First-principles data

formula & space group & case & functional & cell volume per atom [A^3/atom] & measured \\
\hline
monoclinic NaOH & P21/m & +3% uniaxial strain along [010] & PBEsol & 11 & unstrained NaOH (P21/m): volume 10.98 Å³/atom (diffraction) \\
Sc2YAlO6 & P-6m2 & - & PBEsol & 12 & - \\
rhombohedral Sc$_2$TiBiO$_6$ & R3 & (11$\bar{2}$0) in-plane biaxial strain of +1.6% & PBEsol & 13 & - \\
monoclinic FeMoSi$_2$ & P2$_1$ & (001) in-plane biaxial strain of +1% & MACE-MPA-0 (machine-learned potential) & 13 & - \\